Simulation summary

compound	space group	case	method	remark	result	lab value
TiRuNiAl	F-43m	-	rMS-RPBEl	-	Fermi velocity averaged over the Fermi surface 3.338 10⁵ m/s	-
RbNa2AgSO	Pmn21	-	HSE06 hybrid DFT	-	conduction-band effective mass 0.58 m₀	-
D019 Ni3Sn	-	biaxially strained by +1.6% in the (0001) plane	GGA-PBEsol	-	volume per atom 12.7 Å^3/atom	unstrained Ni3Sn (P63/mmc): volume = 12.89 Å³/atom (diffraction)
ZnGaAl	F-43m	-	SevenNet-0 (machine-learned potential)	-	polycrystalline shear modulus in the Voigt-Reuss-Hill approximation 11.79 GPa; Young's modulus (Voigt–Reuss–Hill average) 33.20 GPa; elastic stiffness constant C11 68.28 GPa; elastic stiffness constant C12 56.01 GPa; elastic stiffness constant C44 18.23 GPa; polycrystalline Poisson's ratio ν (Hill average) 0.408	-
CsKHgF6	P3m1	-	PET-MAD-S 1.6 (machine-learned potential)	-	elastic stiffness constant C44 13.37 GPa; polycrystalline Poisson's ratio ν (Hill average) 0.321; longitudinal wave velocity of the polycrystalline aggregate 2.976 km s⁻¹; isotropic aggregate V_S 1.527 km s⁻¹; elastic Debye temperature θ_D 196.0 K	-
Be2Hg2Se3Te	R3m	-	N12	without LO-TO splitting	top zone-centre optical mode 556 1/cm	-
TiAl (titanium monoaluminide)	P63/mmc	-	PET-OMAD-S (machine-learned potential)	-	elastic stiffness constant C44 79.68 GPa; polycrystalline Poisson's ratio ν (Hill average) 0.224; longitudinal wave velocity of the polycrystalline aggregate 6.698 km s⁻¹; isotropic aggregate V_S 3.994 km s⁻¹; elastic Debye temperature θ_D 521.8 K	TiAl (γ, P4/mmm): Poisson's ratio = 0.238
SrRu2GeAs	I4mm	-	HSE06 hybrid DFT	-	elastic stiffness constant C33 101.7 GPa; elastic stiffness constant C44 57.38 GPa; polycrystalline Poisson's ratio ν (Hill average) 0.200; longitudinal wave velocity of the polycrystalline aggregate 4.802 km s⁻¹; isotropic aggregate V_S 2.942 km s⁻¹; elastic Debye temperature θ_D 362.4 K	-